Calculated properties

crystal	space group	system	functional	result	experiment
AuCu	Pm3̄m	+2.4% biaxial strain parallel to (001)	r2SCAN meta-GGA	volume 14.6 A^3/atom	unstrained AuCu (P4/mmm): volume = 14.39 Å³/atom (diffraction)
KSrSb	P4/nmm	-	r2SCAN meta-GGA	heat of formation -0.94 eV per atom	-
ordered Ge₀.₇₅Si₀.₂₅	P2₁/m	-2% biaxial strain parallel to (001)	DFT-LDA	frequency of the lowest Γ-point optical mode (negative values denote imaginary frequencies) 49.72 cm⁻¹	-
ordered W₀.₇₅Mo₀.₂₅O₃	I4mm	+1% biaxial strain parallel to (110)	DFT (PBEsol)	E(ε) − E(0) 1.780 meV/atom; mean biaxial stress (tension positive) 2.269 GPa	-